Relaxed structures from a DFT study of Rh on Ge's site in GeO2 (P3121)

They can include metastable forms and reference structures, such as a clean host or a free molecule. Learned potentials proposed many of the starting structures, and made any amorphous part.

A periodic cell (Ge23O48Rh, charge +3, atomic moments summing to 1.8 μB), relaxed in r2SCAN with forces of up to 0.18 eV/Å left:
72
Lattice="-4.9875 -8.6387 0 -9.9751 0 0 0 0 -11.3487" pbc="T T T"
O -9.219 -4.679 -10.889
O -4.19 -4.666 -10.778
O -6.551 -0.449 -10.826
O -1.675 -0.31 -10.85
O -13.694 -7.31 -10.039
O -8.825 -7.34 -9.982
O -6.273 -3.022 -9.966
O -11.211 -2.908 -9.936
Rh -7.765 -0.11 -9.563
Ge -10.248 -4.311 -9.519
Ge -2.772 -0.016 -9.485
Ge -5.266 -4.367 -9.383
O -6.279 -5.736 -8.997
O -11.336 -5.622 -9.024
O -3.81 -1.372 -9.033
O -8.811 -1.369 -8.878
O -11.777 -8.259 -8.113
O -6.776 -8.317 -8.051
O -9.21 -4.007 -8.098
O -4.276 -3.962 -7.994
Ge -11.104 -6.58 -7.576
Ge -3.614 -2.377 -7.587
Ge -6.166 -6.75 -7.539
Ge -8.624 -2.554 -7.351
O -9.455 -6.903 -7.113
O -4.469 -6.945 -7.085
O -1.946 -2.627 -7.077
O -6.918 -2.608 -7.043
O -11.967 -6.03 -6.172
O -6.982 -5.98 -6.183
O -4.427 -1.622 -6.21
O -9.484 -1.646 -6.147
Ge -8.652 -6.203 -5.677
Ge -3.678 -6.225 -5.675
Ge -1.212 -1.873 -5.662
Ge -6.061 -1.893 -5.635
O -9.272 -4.601 -5.251
O -4.248 -4.64 -5.181
O -6.773 -0.331 -5.235
O -1.792 -0.275 -5.231
O -13.803 -7.275 -4.263
O -8.861 -7.251 -4.274
O -11.308 -2.909 -4.239
O -6.258 -2.932 -4.231
Ge -12.734 -8.599 -3.8
Ge -7.784 -8.568 -3.815
Ge -5.226 -4.279 -3.754
Ge -10.228 -4.23 -3.794
O -11.259 -5.583 -3.331
O -6.291 -5.595 -3.284
O -8.778 -1.29 -3.285
O -3.778 -1.319 -3.344
O -6.766 -8.251 -2.404
O -11.714 -8.233 -2.397
O -9.202 -3.909 -2.391
O -4.184 -3.943 -2.348
Ge -11.006 -6.677 -1.981
Ge -3.469 -2.37 -1.971
Ge -6.153 -6.686 -1.911
Ge -8.567 -2.349 -1.896
O -6.867 -2.601 -1.462
O -4.454 -6.959 -1.424
O -9.36 -6.933 -1.439
O -1.809 -2.595 -1.431
O -11.851 -6.032 -0.528
O -6.893 -5.997 -0.467
O -4.292 -1.716 -0.516
O -9.301 -1.646 -0.422
Ge -3.576 -6.09 -0.202
Ge -5.918 -2.137 -0.087
Ge -8.576 -6.252 -0.007
Ge -11.022 -1.871 -0.012

A periodic cell (Ge23O48Rh, charge -2, atomic moments summing to 0.9 μB), relaxed in r2SCAN with forces of up to 0.23 eV/Å left:
72
Lattice="-4.9875 -8.6387 0 -9.9751 0 0 0 0 -11.3487" pbc="T T T"
Ge -1.228 -2.095 -11.292
Ge -6.27 -1.629 -11.129
O -9.294 -4.735 -10.858
O -4.304 -4.552 -10.949
O -1.785 -0.473 -10.897
O -6.716 -0.055 -10.53
O -8.673 -7.286 -9.959
O -14.112 -7.209 -10.03
O -11.383 -3.18 -9.909
O -6.372 -2.9 -9.884
Ge -5.273 -4.209 -9.512
Ge -2.706 -0.018 -9.476
Ge -10.294 -4.494 -9.399
O -6.286 -5.568 -8.994
O -3.725 -1.349 -8.966
Rh -12.819 -8.167 -8.917
O -11.234 -5.9 -8.92
O -8.922 -1.342 -8.949
O -6.633 -8.284 -8.118
O -4.218 -3.941 -8.114
O -9.267 -4.066 -8.038
Ge -5.976 -6.712 -7.693
Ge -8.634 -2.444 -7.664
Ge -3.571 -2.401 -7.553
Ge -11.07 -7.101 -7.539
O -6.33 -0.272 -7.517
O -4.28 -7.021 -7.196
O -9.321 -6.996 -7.145
O -7.005 -2.797 -7.059
O -1.914 -2.69 -7.039
O -11.824 -6.198 -6.157
O -6.792 -6.113 -6.234
O -4.393 -1.714 -6.165
O -9.37 -1.799 -6.137
Ge -6.17 -1.652 -5.984
Ge -8.493 -6.29 -5.774
Ge -13.512 -6.313 -5.695
Ge -11.03 -2.012 -5.647
O -4.171 -4.725 -5.261
O -9.13 -4.742 -5.21
O -1.727 -0.463 -5.151
O -6.665 -0.259 -4.989
O -6.254 -2.811 -4.505
O -13.861 -7.361 -4.311
O -8.703 -7.301 -4.336
O -11.211 -3.09 -4.255
Ge -5.294 -4.155 -3.988
Ge -10.136 -4.41 -3.804
Ge -2.729 0 -3.772
Ge -7.809 -0.006 -3.7
O -6.331 -5.505 -3.447
O -11.215 -5.709 -3.293
O -8.865 -1.335 -3.235
O -3.827 -1.228 -3.192
O -4.412 -3.83 -2.476
O -6.678 -8.15 -2.433
O -9.127 -4.01 -2.398
O -11.915 -8.215 -2.225
Ge -6.092 -6.534 -2.034
Ge -11.158 -6.682 -1.815
Ge -8.629 -2.406 -1.842
Ge -3.808 -2.324 -1.799
O -4.423 -6.725 -1.535
O -9.479 -6.992 -1.373
O -2.141 -2.689 -1.332
O -6.982 -2.391 -1.253
O -6.961 -5.919 -0.613
O -11.975 -5.882 -0.477
O -9.555 -1.844 -0.47
O -4.587 -1.559 -0.414
Ge -8.587 -6.254 -0.036
Ge -3.691 -6.179 -0.006

A periodic cell (Ge23O48Rh, atomic moments summing to 0.9 μB), relaxed in r2SCAN with forces of up to 0.14 eV/Å left:
72
Lattice="-4.9875 -8.6387 0 -9.9751 0 0 0 0 -11.3487" pbc="T T T"
Ge -11.059 -1.981 -11.306
O -6.734 -0.325 -11.137
O -9.256 -4.727 -10.828
O -4.252 -4.726 -10.836
O -1.725 -0.409 -10.848
O -13.871 -7.515 -10.101
O -8.795 -7.353 -9.963
O -6.258 -2.9 -9.977
O -11.31 -3.049 -9.919
Ge -5.271 -4.284 -9.465
Rh -7.54 -0.101 -9.463
Ge -2.731 -0.01 -9.453
Ge -10.27 -4.383 -9.423
O -6.326 -5.605 -8.971
O -3.792 -1.325 -8.958
O -11.292 -5.74 -8.93
O -8.964 -1.149 -8.712
O -4.272 -3.932 -8.052
O -6.746 -8.241 -8.041
O -9.257 -3.964 -8.038
O -11.725 -8.367 -7.813
Ge -6.102 -6.673 -7.577
Ge -11.094 -6.729 -7.472
Ge -8.658 -2.393 -7.492
Ge -3.626 -2.375 -7.549
O -4.419 -6.876 -7.106
O -6.962 -2.649 -7.067
O -9.402 -6.93 -7.049
O -1.957 -2.618 -7.045
O -6.91 -5.998 -6.153
O -4.467 -1.67 -6.166
O -11.922 -5.995 -6.102
O -9.43 -1.812 -6.011
Ge -8.579 -6.229 -5.651
Ge -3.636 -6.235 -5.659
Ge -6.14 -1.925 -5.68
Ge -1.157 -1.958 -5.613
O -9.253 -4.678 -5.17
O -4.26 -4.664 -5.179
O -6.785 -0.37 -5.171
O -1.754 -0.364 -5.173
O -13.836 -7.323 -4.285
O -8.788 -7.29 -4.255
O -6.307 -2.966 -4.263
O -11.354 -3.026 -4.223
Ge -7.747 -8.621 -3.773
Ge -10.266 -4.333 -3.764
Ge -5.268 -4.297 -3.775
Ge -7.798 -0.003 -3.773
O -11.302 -5.665 -3.277
O -6.329 -5.614 -3.289
O -3.771 -1.341 -3.303
O -8.841 -1.313 -3.228
O -11.729 -8.282 -2.409
O -6.739 -8.258 -2.372
O -9.233 -3.98 -2.376
O -4.223 -3.959 -2.39
Ge -11.107 -6.725 -1.879
Ge -6.111 -6.684 -1.901
Ge -8.598 -2.42 -1.875
Ge -3.529 -2.413 -1.924
O -4.421 -6.878 -1.473
O -6.904 -2.693 -1.459
O -9.429 -6.967 -1.404
O -1.867 -2.645 -1.402
O -11.916 -6.024 -0.473
O -6.934 -6.027 -0.48
O -4.359 -1.729 -0.518
O -9.365 -1.8 -0.406
Ge -6.048 -1.948 -0.114
Ge -13.596 -6.298 -0.003
Ge -8.608 -6.278 -0.001

A periodic cell (Ge53O108Rh, atomic moments summing to 0.9 μB), relaxed in r2SCAN:
162
Lattice="7.4813 -4.3193 -11.3487 0 8.6387 -11.3487 7.4813 4.3193 11.3487" pbc="T T T"
O 8.048 2.517 -17.366
Ge 6.344 2.36 -16.973
O 5.729 3.944 -16.523
O 6.125 1.301 -15.579
O 8.667 5.645 -15.613
O 3.692 5.655 -15.626
Ge 7.203 -0.014 -15.122
Ge 4.723 4.322 -15.124
Ge 9.713 4.321 -15.102
O 6.211 7.297 -14.671
O 8.664 3 -14.604
O 11.177 7.291 -14.629
O 8.217 0.359 -13.724
O 5.762 4.677 -13.738
O 10.739 4.678 -13.709
Ge 6.436 6.234 -13.281
Ge 8.853 1.921 -13.221
Ge 11.387 6.241 -13.225
O 3.079 5.956 -12.811
O 8.099 6.001 -12.765
O 5.541 1.7 -12.739
O 5.613 6.931 -11.879
O 8.034 2.617 -11.818
O 10.571 6.935 -11.819
Ge 3.926 6.707 -11.46
Ge 6.356 2.397 -11.337
Ge 8.894 6.7 -11.348
O 3.245 8.326 -11.135
O 8.246 -0.416 -10.855
O 5.711 3.969 -10.865
O 8.25 8.265 -10.863
O 13.241 8.257 -10.854
O 10.733 3.923 -10.842
O 8.601 -3.171 -10.083
O 3.71 5.754 -9.978
O 6.187 1.325 -9.944
O 11.148 1.279 -9.929
O 8.686 5.645 -9.947
O 13.656 5.629 -9.933
Ge 7.229 -0.015 -9.47
Ge 4.702 4.372 -9.471
Rh 2.443 8.553 -9.459
Ge 7.244 8.634 -9.459
Ge 12.233 8.632 -9.453
Ge 9.722 4.311 -9.449
O 6.187 -1.344 -8.975
O 3.662 3.039 -8.979
O 8.67 2.989 -8.962
O 6.181 7.32 -8.965
O 11.185 7.305 -8.961
O 1.031 7.491 -8.723
O 8.232 0.359 -8.063
O 5.713 4.708 -8.066
O 8.245 8.999 -8.051
O 10.73 4.682 -8.047
O 13.217 9.003 -8.035
O 3.252 8.917 -7.816
Ge 6.394 -2.393 -7.569
Ge 8.856 1.926 -7.564
Ge 3.864 1.966 -7.584
Ge 11.366 6.249 -7.559
Ge 6.361 6.263 -7.559
Ge 1.344 6.256 -7.494
O 8.075 -2.587 -7.085
O 5.536 1.723 -7.09
O 10.528 1.684 -7.07
O 3.04 6.011 -7.067
O 8.033 6.013 -7.075
O 13.036 6.009 -7.055
O 5.568 -1.695 -6.167
O 3.035 2.637 -6.176
O 8.036 2.626 -6.164
O 13.021 2.6 -6.161
O 10.535 6.939 -6.161
O 5.536 6.952 -6.16
O 10.553 -1.672 -6.111
Ge 3.894 -1.934 -5.684
Ge 8.867 -1.924 -5.656
Ge 1.365 2.378 -5.682
Ge 6.359 2.398 -5.682
Ge 11.348 2.373 -5.666
Ge 3.863 6.707 -5.667
Ge 8.862 6.701 -5.674
O 3.236 -0.375 -5.204
O 8.246 -0.347 -5.183
O 0.725 3.939 -5.181
O 10.721 3.944 -5.182
O 5.729 3.965 -5.19
O 8.221 8.265 -5.184
O 3.25 8.271 -5.145
O 1.179 1.309 -4.29
O 6.174 1.339 -4.28
O 11.158 1.314 -4.266
O 3.677 5.648 -4.265
O 8.672 5.646 -4.271
O 6.193 9.966 -4.247
Ge 2.226 -0.016 -3.8
Ge 7.226 0.018 -3.791
Ge 12.208 -0.011 -3.775
Ge 4.718 4.315 -3.783
Ge 9.713 4.315 -3.78
Ge 7.218 8.617 -3.773
O 3.682 2.979 -3.303
O 8.67 2.985 -3.289
O 13.639 2.972 -3.303
O 6.171 7.291 -3.284
O 11.158 7.316 -3.283
O 8.664 11.619 -3.28
O 3.268 0.351 -2.426
O 8.227 0.366 -2.378
O 13.214 0.351 -2.372
O 5.729 4.666 -2.377
O 10.722 4.683 -2.378
O 8.236 8.973 -2.377
Ge 3.878 1.916 -1.904
Ge 8.866 1.931 -1.885
Ge 13.852 1.922 -1.901
Ge 6.36 6.232 -1.882
Ge 11.351 6.25 -1.887
Ge 8.869 10.542 -1.896
O 0.578 1.712 -1.47
O 5.552 1.675 -1.411
O 10.538 1.69 -1.4
O 3.044 5.991 -1.384
O 8.036 5.998 -1.399
O 5.581 10.326 -1.393
O 3.063 2.614 -0.502
O 8.039 2.62 -0.483
O 13.041 2.615 -0.492
O 5.542 6.911 -0.471
O 10.526 6.941 -0.486
O 8.088 11.189 -0.449
Ge 1.389 2.331 -0.022
Ge 6.364 2.37 -0.006
Ge 11.369 2.377 0
Ge 3.869 6.667 0.023
Ge 8.854 6.695 0.003
Ge 6.397 11.009 0.02
O 5.714 3.924 0.502
O 10.73 3.943 0.488
O 8.224 8.259 0.504
O 6.182 1.309 1.397
O 11.183 1.315 1.397
O 8.669 5.637 1.403
Ge 4.7 4.259 1.908
Ge 9.72 4.314 1.889
Ge 7.217 8.62 1.91
O 3.687 2.895 2.405
O 8.682 2.983 2.387
O 6.174 7.283 2.387
O 5.71 4.646 3.307
O 10.733 4.708 3.28
O 8.235 9.008 3.298
Ge 8.878 1.927 3.789
Ge 6.351 6.216 3.785
Ge 3.894 1.911 3.864
O 5.581 1.688 4.304
O 10.554 1.69 4.265
O 8.029 5.995 4.266
O 8.069 2.62 5.199
Ge 6.401 2.387 5.705
O 5.75 3.951 6.177

A periodic cell (Ge23O48Rh, atomic moments summing to 0.9 μB), relaxed in r2SCAN with forces of up to 0.16 eV/Å left:
72
Lattice="-4.9875 -8.6387 0 -9.9751 0 0 0 0 -11.3487" pbc="T T T"
Ge -13.506 -6.319 -11.292
Ge -11.002 -1.977 -11.295
O -6.699 -0.325 -11.179
O -9.21 -4.716 -10.835
O -4.21 -4.747 -10.824
O -1.657 -0.399 -10.837
O -8.762 -7.35 -9.987
O -6.195 -2.862 -9.996
O -13.701 -7.434 -9.939
O -11.263 -3.048 -9.913
Ge -5.235 -4.272 -9.47
Rh -7.561 -0.289 -9.503
Ge -2.7 -0.003 -9.467
Ge -10.238 -4.399 -9.433
O -11.278 -5.748 -8.976
O -6.307 -5.577 -8.968
O -3.751 -1.328 -8.981
O -9.007 -1.214 -8.661
O -4.244 -3.92 -8.051
O -6.747 -8.218 -8.041
O -9.242 -4.027 -8.019
O -11.67 -8.426 -7.92
Ge -6.107 -6.649 -7.572
Ge -3.598 -2.361 -7.558
Ge -11.116 -6.773 -7.541
Ge -8.668 -2.459 -7.444
O -9.436 -6.975 -7.053
O -4.441 -6.898 -7.074
O -6.953 -2.67 -7.069
O -1.933 -2.591 -7.038
O -11.923 -6.031 -6.159
O -6.947 -5.971 -6.172
O -4.452 -1.66 -6.18
O -9.413 -1.854 -5.965
Ge -8.614 -6.231 -5.679
Ge -3.623 -6.239 -5.661
Ge -6.12 -1.932 -5.693
Ge -1.151 -1.94 -5.593
O -9.264 -4.67 -5.19
O -4.23 -4.658 -5.188
O -6.799 -0.381 -5.211
O -1.706 -0.329 -5.163
O -13.791 -7.301 -4.259
O -8.768 -7.269 -4.255
O -6.265 -2.958 -4.26
O -11.356 -3.014 -4.206
Ge -12.748 -8.637 -3.781
Ge -7.702 -8.574 -3.765
Ge -10.246 -4.314 -3.765
Ge -5.215 -4.281 -3.77
O -11.268 -5.659 -3.29
O -6.244 -5.613 -3.261
O -3.705 -1.318 -3.312
O -8.806 -1.295 -3.207
O -11.651 -8.286 -2.445
O -6.696 -8.235 -2.358
O -9.2 -3.964 -2.385
O -4.15 -3.943 -2.401
Ge -11.061 -6.722 -1.897
Ge -6.035 -6.678 -1.867
Ge -8.548 -2.414 -1.868
Ge -3.448 -2.399 -1.945
O -6.849 -2.699 -1.472
O -9.378 -6.954 -1.426
O -4.367 -6.935 -1.386
O -1.793 -2.634 -1.402
O -11.857 -6.011 -0.491
O -6.885 -6.008 -0.468
O -4.28 -1.718 -0.537
O -9.3 -1.798 -0.383
Ge -5.972 -1.929 -0.151
Ge -8.565 -6.266 -0.018

A periodic cell (Ge53O108Rh, atomic moments summing to 0.9 μB), relaxed in r2SCAN:
162
Lattice="7.4813 -4.3193 -11.3487 0 8.6387 -11.3487 7.4813 4.3193 11.3487" pbc="T T T"
O 8.031 2.469 -17.322
Ge 6.319 2.343 -16.949
O 5.719 3.936 -16.518
O 8.677 5.643 -15.607
O 3.683 5.658 -15.625
Ge 7.2 -0.023 -15.112
Ge 4.715 4.327 -15.119
Ge 9.724 4.316 -15.108
O 6.228 7.287 -14.683
O 8.67 3.004 -14.598
O 11.193 7.291 -14.631
O 8.216 0.358 -13.719
O 5.769 4.673 -13.743
O 10.765 4.671 -13.724
Ge 6.47 6.222 -13.299
Ge 8.854 1.919 -13.218
Ge 11.406 6.234 -13.233
O 3.09 5.942 -12.817
O 8.131 5.986 -12.779
O 5.539 1.698 -12.734
O 5.649 6.919 -11.893
O 8.031 2.614 -11.814
O 10.592 6.924 -11.824
Ge 3.958 6.719 -11.493
Ge 8.914 6.689 -11.354
Ge 6.353 2.394 -11.331
O 3.26 8.33 -11.17
O 5.698 3.966 -10.865
O 8.266 8.253 -10.874
O 8.261 -0.449 -10.84
O 10.74 3.916 -10.845
O 13.263 8.248 -10.836
O 8.711 -3.114 -9.954
O 8.694 5.634 -9.955
O 3.719 5.792 -9.986
O 6.196 1.312 -9.946
O 11.154 1.274 -9.935
O 13.656 5.613 -9.928
Ge 7.235 -0.031 -9.469
Ge 9.728 4.3 -9.451
Ge 4.689 4.386 -9.475
Rh 2.389 8.383 -9.501
Ge 7.246 8.621 -9.479
Ge 12.227 8.624 -9.453
O 6.185 -1.355 -8.971
O 8.675 2.978 -8.963
O 3.647 3.054 -8.984
O 6.189 7.304 -8.984
O 11.184 7.289 -8.97
O 0.949 7.441 -8.677
O 8.226 0.351 -8.056
O 5.703 4.708 -8.07
O 8.237 8.99 -8.066
O 10.734 4.672 -8.048
O 13.188 8.997 -8.023
O 3.278 8.863 -7.923
Ge 6.379 -2.404 -7.564
Ge 8.857 1.916 -7.563
Ge 3.851 1.973 -7.592
Ge 11.363 6.241 -7.561
Ge 6.36 6.261 -7.569
Ge 1.299 6.202 -7.457
O 8.049 -2.627 -7.065
O 5.524 1.727 -7.1
O 10.528 1.676 -7.067
O 3.012 5.998 -7.075
O 8.03 6.01 -7.078
O 13.032 6.002 -7.048
O 5.55 -1.691 -6.171
O 10.539 -1.719 -6.159
O 3.019 2.636 -6.182
O 8.032 2.622 -6.17
O 13.022 2.589 -6.163
O 5.522 6.947 -6.178
O 10.532 6.935 -6.165
Ge 3.876 -1.936 -5.691
Ge 8.864 -1.941 -5.664
Ge 1.352 2.372 -5.682
Ge 6.355 2.395 -5.692
Ge 11.35 2.365 -5.664
Ge 3.851 6.698 -5.684
Ge 8.858 6.698 -5.677
O 3.203 -0.381 -5.221
O 8.26 -0.356 -5.192
O 0.715 3.933 -5.178
O 10.724 3.939 -5.184
O 5.726 3.961 -5.198
O 3.234 8.264 -5.173
O 8.219 8.263 -5.188
O 1.171 1.311 -4.28
O 6.175 1.329 -4.294
O 11.168 1.312 -4.259
O 3.673 5.647 -4.275
O 8.672 5.641 -4.275
O 6.172 9.957 -4.267
O 13.579 5.597 -4.21
Ge 2.219 -0.017 -3.801
Ge 7.236 0.015 -3.804
Ge 12.225 -0.01 -3.772
Ge 4.715 4.315 -3.793
Ge 9.716 4.312 -3.784
Ge 7.212 8.624 -3.781
O 13.662 2.948 -3.278
O 3.683 2.975 -3.315
O 8.675 2.98 -3.297
O 6.173 7.292 -3.291
O 11.154 7.318 -3.279
O 8.66 11.622 -3.264
O 3.29 0.343 -2.448
O 13.238 0.338 -2.37
O 8.235 0.362 -2.39
O 5.729 4.666 -2.388
O 10.723 4.681 -2.381
O 8.227 8.981 -2.38
Ge 3.889 1.91 -1.919
Ge 8.873 1.926 -1.893
Ge 13.883 1.901 -1.874
Ge 6.361 6.231 -1.893
Ge 11.352 6.248 -1.888
Ge 8.878 10.538 -1.889
O 0.598 1.663 -1.409
O 5.568 1.678 -1.436
O 10.546 1.686 -1.408
O 3.046 5.988 -1.388
O 8.037 5.994 -1.408
O 5.601 10.325 -1.395
O 3.086 2.612 -0.515
O 8.047 2.615 -0.492
O 13.051 2.598 -0.481
O 5.547 6.907 -0.478
O 10.524 6.938 -0.487
O 8.104 11.184 -0.43
Ge 1.435 2.299 0.021
Ge 6.37 2.365 -0.021
Ge 11.374 2.369 -0.005
Ge 3.876 6.66 0.019
Ge 8.851 6.688 -0.004
Ge 6.406 10.996 0.029
O 5.729 3.92 0.494
O 10.731 3.935 0.483
O 8.22 8.251 0.504
O 6.183 1.29 1.369
O 11.177 1.301 1.385
O 8.666 5.63 1.396
Ge 4.706 4.251 1.895
Ge 9.718 4.307 1.881
Ge 7.205 8.592 1.91
O 3.676 2.899 2.367
O 8.678 2.978 2.379
O 6.159 7.256 2.377
O 5.709 4.627 3.302
O 10.73 4.713 3.268
O 8.216 8.953 3.314
Ge 3.856 1.872 3.795
Ge 8.86 1.92 3.782
Ge 6.344 6.197 3.783
O 5.54 1.667 4.272
O 10.535 1.684 4.262
O 8.021 5.977 4.268
O 8.029 2.602 5.183
Ge 6.355 2.368 5.673
O 5.739 3.942 6.163

A periodic cell (Ge23O48Rh, atomic moments summing to 0.9 μB), relaxed in r2SCAN with forces of up to 0.19 eV/Å left:
72
Lattice="-4.9875 -8.6387 0 -9.9751 0 0 0 0 -11.3487" pbc="T T T"
Ge -13.534 -6.324 -11.277
Ge -10.995 -1.958 -11.286
O -6.633 -0.269 -11.149
O -4.256 -4.764 -10.805
O -9.239 -4.708 -10.814
O -1.651 -0.381 -10.827
O -8.787 -7.352 -10.005
O -6.219 -2.833 -10.009
O -13.734 -7.454 -9.931
O -11.306 -3.051 -9.934
Ge -5.289 -4.26 -9.469
Rh -7.659 -0.361 -9.549
Ge -2.728 -0.003 -9.478
Ge -10.298 -4.409 -9.432
O -11.363 -5.75 -9.01
O -6.38 -5.55 -8.967
O -3.774 -1.333 -9.001
O -9.111 -1.29 -8.712
O -11.731 -8.45 -8.001
O -6.798 -8.206 -8.041
O -9.341 -4.056 -7.984
O -4.306 -3.906 -8.047
Ge -11.205 -6.792 -7.587
Ge -6.187 -6.628 -7.571
Ge -3.653 -2.347 -7.562
Ge -8.759 -2.476 -7.445
O -9.521 -6.961 -7.084
O -4.518 -6.866 -7.077
O -7.04 -2.675 -7.067
O -1.998 -2.587 -7.014
O -11.986 -6.054 -6.187
O -7.037 -5.962 -6.175
O -4.531 -1.63 -6.209
O -9.476 -1.813 -5.976
Ge -8.716 -6.207 -5.705
Ge -3.686 -6.214 -5.67
Ge -6.193 -1.919 -5.71
Ge -1.211 -1.905 -5.585
O -9.327 -4.636 -5.196
O -4.27 -4.623 -5.202
O -6.86 -0.359 -5.235
O -1.773 -0.291 -5.181
O -13.839 -7.269 -4.261
O -8.849 -7.24 -4.273
O -6.3 -2.926 -4.26
O -11.385 -2.963 -4.182
Ge -12.783 -8.599 -3.791
Ge -7.759 -8.523 -3.779
Ge -5.231 -4.236 -3.767
Ge -10.269 -4.262 -3.747
O -11.3 -5.599 -3.268
O -6.248 -5.574 -3.255
O -3.736 -1.282 -3.31
O -8.832 -1.254 -3.194
O -11.683 -8.244 -2.459
O -6.746 -8.186 -2.377
O -9.189 -3.92 -2.388
O -4.145 -3.905 -2.413
Ge -3.429 -2.365 -1.956
Ge -11.092 -6.687 -1.895
Ge -6.057 -6.648 -1.867
Ge -8.54 -2.371 -1.861
O -6.835 -2.633 -1.476
O -9.407 -6.915 -1.434
O -4.398 -6.939 -1.371
O -1.769 -2.586 -1.418
O -11.895 -5.987 -0.486
O -6.913 -5.973 -0.473
O -4.25 -1.71 -0.528
O -9.283 -1.77 -0.357
Ge -5.946 -1.881 -0.148
Ge -8.589 -6.249 -0.018

A periodic cell (Ge53O108Rh, atomic moments summing to 0.9 μB), relaxed in r2SCAN with forces of up to 0.12 eV/Å left:
162
Lattice="7.4813 -4.3193 -11.3487 0 8.6387 -11.3487 7.4813 4.3193 11.3487" pbc="T T T"
O 8.025 2.467 -17.326
Ge 6.315 2.338 -16.943
O 5.72 3.933 -16.517
O 8.694 5.63 -15.604
O 3.688 5.656 -15.614
O 6.107 1.274 -15.55
Ge 7.208 -0.03 -15.11
Ge 4.729 4.33 -15.11
Ge 9.749 4.306 -15.112
O 6.253 7.274 -14.683
O 8.694 2.999 -14.595
O 11.212 7.273 -14.638
O 8.227 0.351 -13.72
O 5.802 4.667 -13.747
O 10.809 4.656 -13.739
Ge 6.519 6.209 -13.305
Ge 8.87 1.91 -13.219
Ge 11.451 6.219 -13.243
O 3.136 5.961 -12.815
O 8.184 5.974 -12.795
O 5.552 1.686 -12.732
O 5.711 6.896 -11.888
O 8.046 2.598 -11.812
O 10.644 6.894 -11.821
Ge 4.016 6.732 -11.49
Ge 8.96 6.671 -11.361
Ge 6.367 2.378 -11.328
O 3.359 8.351 -11.15
O 5.708 3.949 -10.862
O 8.314 8.236 -10.883
O 8.272 -0.488 -10.824
O 10.755 3.894 -10.846
O 13.297 8.228 -10.821
O 8.722 5.619 -9.963
O 3.738 5.791 -9.993
O 8.735 -3.149 -9.936
O 6.207 1.291 -9.946
O 11.162 1.251 -9.94
O 13.651 5.571 -9.943
Ge 7.239 -0.056 -9.464
Ge 9.742 4.277 -9.453
Ge 4.694 4.375 -9.477
Rh 2.344 8.284 -9.546
Ge 7.274 8.592 -9.498
Ge 12.24 8.599 -9.453
O 6.181 -1.374 -8.969
O 3.646 3.046 -8.986
O 8.682 2.961 -8.968
O 6.216 7.275 -9.004
O 11.194 7.264 -8.976
O 0.9 7.358 -8.705
O 8.229 0.331 -8.051
O 5.707 4.692 -8.07
O 8.248 8.963 -8.073
O 10.741 4.65 -8.046
O 3.29 8.809 -8.014
O 13.183 8.978 -8.013
Ge 6.369 -2.42 -7.557
Ge 8.859 1.899 -7.566
Ge 3.85 1.963 -7.595
Ge 6.367 6.247 -7.577
Ge 11.364 6.223 -7.561
Ge 1.273 6.16 -7.453
O 8.04 -2.648 -7.062
O 5.522 1.717 -7.101
O 10.53 1.661 -7.068
O 2.991 5.969 -7.08
O 8.033 5.999 -7.071
O 13.029 5.985 -7.037
O 10.54 -1.773 -6.195
O 5.544 -1.699 -6.167
O 3.014 2.625 -6.187
O 8.036 2.612 -6.175
O 13.025 2.566 -6.164
O 5.512 6.933 -6.197
O 10.532 6.925 -6.169
Ge 8.871 -1.962 -5.671
Ge 3.871 -1.943 -5.685
Ge 1.347 2.361 -5.687
Ge 6.357 2.388 -5.697
Ge 11.351 2.352 -5.666
Ge 3.843 6.679 -5.702
Ge 8.86 6.694 -5.673
O 3.194 -0.388 -5.221
O 8.281 -0.372 -5.197
O 0.718 3.926 -5.18
O 10.733 3.928 -5.187
O 5.728 3.955 -5.203
O 3.231 8.25 -5.197
O 8.229 8.26 -5.181
O 1.168 1.307 -4.278
O 6.189 1.317 -4.299
O 11.173 1.296 -4.261
O 3.678 5.641 -4.281
O 8.682 5.635 -4.271
O 6.171 9.943 -4.273
Ge 2.22 -0.016 -3.796
Ge 7.255 0.007 -3.81
Ge 12.237 -0.021 -3.779
Ge 4.72 4.31 -3.796
Ge 9.727 4.306 -3.785
Ge 7.232 8.633 -3.77
O 13.677 2.938 -3.273
O 3.691 2.97 -3.314
O 8.689 2.972 -3.298
O 6.197 7.297 -3.283
O 11.169 7.321 -3.269
O 8.67 11.621 -3.246
O 3.298 0.339 -2.448
O 13.252 0.329 -2.378
O 8.253 0.355 -2.395
O 5.74 4.664 -2.396
O 10.736 4.677 -2.384
O 8.254 8.991 -2.371
Ge 3.902 1.904 -1.919
Ge 8.892 1.918 -1.895
Ge 13.901 1.886 -1.872
Ge 6.379 6.224 -1.895
Ge 11.366 6.241 -1.886
Ge 8.918 10.541 -1.872
O 0.611 1.634 -1.396
O 5.584 1.674 -1.449
O 10.564 1.674 -1.411
O 3.063 5.972 -1.391
O 8.053 5.983 -1.408
O 5.653 10.335 -1.413
O 3.095 2.602 -0.515
O 8.063 2.606 -0.495
O 13.067 2.58 -0.478
O 5.561 6.893 -0.479
O 10.536 6.927 -0.484
O 8.149 11.174 -0.395
Ge 1.454 2.267 0.035
Ge 6.386 2.348 -0.027
Ge 11.39 2.351 -0.004
Ge 3.891 6.639 0.018
Ge 8.865 6.67 0
Ge 6.438 10.977 0.041
O 5.742 3.899 0.494
O 10.746 3.916 0.485
O 8.23 8.228 0.517
O 6.209 1.259 1.351
O 11.192 1.275 1.38
O 8.677 5.608 1.396
Ge 4.711 4.226 1.889
Ge 9.728 4.285 1.881
Ge 7.198 8.554 1.914
O 3.673 2.874 2.341
O 8.688 2.954 2.375
O 6.151 7.215 2.369
O 5.705 4.594 3.306
O 10.736 4.699 3.269
O 8.182 8.903 3.342
Ge 3.841 1.819 3.748
Ge 8.858 1.896 3.778
Ge 6.34 6.165 3.783
O 5.522 1.627 4.254
O 10.531 1.669 4.27
O 8.018 5.952 4.27
O 8.01 2.575 5.169
Ge 6.333 2.34 5.65
O 5.734 3.92 6.148
